Computed values

iron chromium bromide (Fe2CrBr8) in #8 / HSE / magnitude of the largest Fe magnetic moment within atomic spheres 3.88 Bohr magnetons / magnitude of the largest Cr magnetic moment within atomic spheres 2.94 Bohr magnetons / magnitude of the largest Br magnetic moment within atomic spheres 0.20 Bohr magnetons
FePO4 in #2 / HSE / magnitude of the largest Fe magnetic moment within atomic spheres 3.95 Bohr magnetons / magnitude of the largest O magnetic moment within atomic spheres 0.10 Bohr magnetons; vs measured: FePO4 (Pnma): ordered moment = 4.15 μB (for Fe, at 2 K, by neutron diffraction, on a powder)
Na2BaUF8 in P1 / HSE / magnitude of the largest U magnetic moment within atomic spheres 1.70 Bohr magnetons
francium lithium molybdenum iodide (Fr2LiMoI6) in #225 / HSE / magnitude of the largest Mo magnetic moment within atomic spheres 2.43 Bohr magnetons
KCeVWO6 in #8 / HSE / magnitude of the largest V magnetic moment within atomic spheres 1.96 Bohr magnetons / magnitude of the largest Ce magnetic moment within atomic spheres 0.95 Bohr magnetons
calcium manganese tungsten oxide (Ca2MnWO6) in #146 / HSE / magnitude of the largest Mn magnetic moment within atomic spheres 4.15 Bohr magnetons; vs measured: Ca2MnWO6 (P21/c): ordered moment = 4.91 μB (for Mn, 1.9 K, neutron powder diffraction)
calcium iridium oxide (Ca2Ir3O9) in #204 / HSE / magnitude of the largest Ir magnetic moment within atomic spheres 0.69 Bohr magnetons / magnitude of the largest O magnetic moment within atomic spheres 0.32 Bohr magnetons
RaCoCl4 in I41/amd / HSE / magnitude of the largest Co magnetic moment within atomic spheres 2.60 Bohr magnetons